DFT results

1. wulfenite (lead molybdenum oxide): GGA-PBEsol C13 53.90 GPa, C33 96.06 GPa, C44 25.93 GPa, Voigt-Reuss-Hill Poisson ratio ν_VRH 0.341, longitudinal acoustic velocity (polycrystalline average) 3.990 km s⁻¹, polycrystalline shear wave velocity 1.959 km s⁻¹; vs experiment: C13 = 50.7 GPa (experiment of Gabrielyan 1975), C33 = 91.7 GPa (single crystal), C44 = 26.4 GPa (wulfenite, single crystal, 298 K), Poisson's ratio = 0.35, longitudinal speed of sound = 3630 m/s, transverse speed of sound = 1.876 km/s (298 K, Hill average from single-crystal elastic constants, ultrasonic pulse)
2. Ga2AlNAs2 (I-4m2): PET-MAD-S 1.6 (machine-learned potential) C44 62.98 GPa, Voigt-Reuss-Hill Poisson ratio ν_VRH 0.261, HV (empirical estimate) 7.825 GPa, longitudinal acoustic velocity (polycrystalline average) 5.690 km s⁻¹, polycrystalline shear wave velocity 3.234 km s⁻¹, Debye temperature derived from elastic moduli 405.1 K
3. boron nitride (BN) (#216): r²SCAN+rVV10 volume 6 Å³ per atom; vs experiment: volume = 5.91 Å³/atom (diffraction)
4. Hf2CN (P-6m2): SevenNet-l3i5 (machine-learned potential) volume 12 Å³ per atom
5. tetragonal strontium acetylide (#139): GLLB-SC calculated energy band gap 3.7 eV
6. antifluorite dimagnesium silicide, ε_biax = -1% in the (110) plane: r²SCAN strain energy Es 1.931 meV atom⁻¹, mean biaxial stress (tension positive) -1.492 GPa
7. antifluorite Li2S (Fm-3m), -2.4% biaxial strain in the (111) plane: GGA-PBEsol lattice parameter along the a axis 5.586 angstrom, ρ_calc 1.752 g/cc, average nearest-neighbor distance 2.405 angstrom, minimum first-shell coordination distance d_min of S 2.405 angstrom, maximum first-shell bond length around sulfur 2.460 angstrom, εzz (z normal to the (111) plane) 1.083 %; vs experiment: unstrained Li2S (Fm-3m): density = 1.66 g/cm³; unstrained Li2S (antifluorite, Fm-3m): a = 5.708 Å
8. scandium monogermanide (ScGe) (#63): PBEsol+SOC average DOS within approximately ±0.2 eV of the Fermi level 0.499 states/eV per atom
9. L12 zirconium trialuminide (#221): GGA-PBEsol ρ_calc 4.238 g/cc, average nearest-neighbor distance 2.878 angstrom, lattice parameter along the a axis 4.071 angstrom, average of the 12 shortest interatomic distances from the Zr site 2.878 angstrom; vs experiment: a = 4.08 Å (L1_2); ZrAl3 (tetragonal, I4/mmm): density = 4.1 g/cm³
10. β-trilithium antimonide: r²SCAN+D3(BJ) calculated energy band gap 1.1 eV; vs experiment: band gap = 1.25 eV (β)
11. hcp scandium: PET-OMAD-S (machine-learned potential) VRH shear modulus G 25.23 GPa, Hill Young's modulus EH 64.49 GPa, C11 81.87 GPa, C12 30.79 GPa, C13 32.78 GPa, C33 78.96 GPa; vs experiment: shear modulus = 29.4 GPa (298 K), Young's modulus = 75.2 GPa (298 K), C11 = 99.3 GPa (α, hcp, 300 K), C12 = 39.7 GPa (single crystal), C13 = 29.4 GPa (295 K, measured values compiled by Hearmon), C33 = 107 GPa (single crystal)
12. MgPd2Ca2 (#71): GGA-PBEsol Debye temperature derived from elastic moduli 279.6 K
13. Ti3NbN4 (#65): GGA-PBE average DOS within approximately ±0.2 eV of the Fermi level 0.423 states/eV per atom
14. sphalerite (zinc monosulfide), at a pressure of 1.5 GPa: GGA-PBEsol reciprocal of the direction-averaged inverse hole effective mass 0.356 m_e; vs experiment: ZnS (zincblende, F-43m) at ambient pressure: hole mass = 0.59 m_e (300 K)
15. ScInN2 (P-4m2): MACE-MPA-0 (machine-learned potential) volume 15 Å³ per atom
16. cadmium(II) telluride (CdTe), ε_biax = -1.5% in the (110) plane: AM05+SOC volume 34 Å³ per atom; vs experiment: unstrained CdTe (F-43m): volume = 34.01 Å³/atom (diffraction)
17. rutile germanium(IV) oxide (#136), ε_biax = -3.6% in the (001) plane: GGA-PBEsol (remark: without LO-TO splitting) maximum zone-center phonon frequency (no LO-TO splitting) 888 1/cm; vs experiment: unstrained GeO2 (rutile, P42/mnm): highest zone-centre phonon = 870 cm⁻¹ (single crystal, B2g, Raman)
18. MoC2 (#191), in the MoB2 lattice: GGA-PBE average DOS within approximately ±0.2 eV of the Fermi level 0.720 states/eV per atom, Fermi velocity averaged over the Fermi surface 5.872 10⁵ m/s
19. TiAgGa2 (P-6m2): r²SCAN average DOS within approximately ±0.2 eV of the Fermi level 0.517 states/eV per atom, Fermi velocity averaged over the Fermi surface 3.902 10⁵ m/s, VRH shear modulus G 57.10 GPa, Hill Young's modulus EH 145.8 GPa, C11 168.2 GPa, C12 65.88 GPa
20. B1 columbium carbide, at a pressure of 7.5 GPa: GGA-PBEsol K0 353 GPa; vs experiment: NbC (Fm-3m) at ambient pressure: bulk modulus = 320 GPa (298 K, isothermal)
21. B11 CuTi: r²SCAN volume 14 Å³ per atom; vs experiment: volume = 14.22 Å³/atom (diffraction)
22. Al2InPAs2 (#156), ε = -2.25% along [1-100], all other strain components zero: GFN1-xTB (tight binding) strain energy Es 2.753 meV atom⁻¹, σ (uniaxial, tension positive) -1.435 GPa
23. MoTiN (#156): PET-OMat-S (machine-learned potential) VRH shear modulus G 103.0 GPa, Hill Young's modulus EH 267.9 GPa, C11 412.1 GPa, C12 106.7 GPa, C13 147.8 GPa, C33 384.6 GPa
24. rock-salt lithium chloride (#225), ε_biax = +3% in the (110) plane, all other strains zero: HSE06@PBE calculated direct band gap 7.321 eV; vs experiment: unstrained LiCl (rock-salt, Fm-3m): band gap = 9.5 eV (approximate)
25. B1 zinc monoxide: PET-OMAD-S (machine-learned potential) Debye temperature derived from elastic moduli 500.2 K; vs experiment: ZnO (wurtzite, P63mc): Debye temperature = 416 K (extrapolated to 0 K)
26. CaZn2P2 (P-3m1): LDA reciprocal of the direction-averaged inverse hole effective mass 0.210 m_e
27. V3Zr (#225): SevenNet-0 (machine-learned potential) volume 16 Å³ per atom
28. zinc monoselenide (ZnSe): LAK energy difference ΔE with respect to the wurtzite phase -4.78 meV atom⁻¹
29. anatase titanium(IV) oxide (#141), ε_biax = +2% in the (001) plane, all other strains zero: GFN1-xTB (tight binding) (remark: doubtful) CBM effective mass 1.16 m_e; vs experiment: unstrained TiO2 (anatase, I41/amd): electron mass = 1 m_e (approximate)
30. CrB-type niobium monoboride, ε_[010] = -0.5%, uniaxial: SevenNet-0 (machine-learned potential) strain energy Es 0.234 meV atom⁻¹, σ (uniaxial, tension positive) -1.267 GPa
31. β-strontium carbodiimide, ε_biax = +1.6% in the (0001) plane, all other strains zero: HSE06@PBE calculated direct band gap 5.283 eV
32. B2 ZrRu (Pm-3m), +3% biaxial strain in the (001) plane: GGA-PBEsol (remark: doubtful) Fermi velocity averaged over the Fermi surface 5.503 10⁵ m/s